4H-Ge (started as P63/mmc) was studied in GFN1-xTB (tight binding), where its stiffness matrix element C44 equals 27.77 GPa, its ν (Hill average) equals 0.308, its Vickers hardness HV from an empirical formula equals 4.631 GPa, its vL (polycrystal) equals 4.727 km/s, its transverse acoustic velocity vT in polycrystalline form equals 2.490 km/s and its θD^el equals 285.8 K. In the lab, Ge (Fd-3m) shows a Poisson's ratio of 0.207 (isotropic average of measured elastic constants), a Knoop hardness of 7.65 GPa, a longitudinal speed of sound of 5.5 km/s (single crystal) and a Debye temperature of 375 K (0 K, from elastic constants). In the lab, Ge (cubic, Fd-3m) shows a transverse speed of sound of 3.207 km/s (0 K).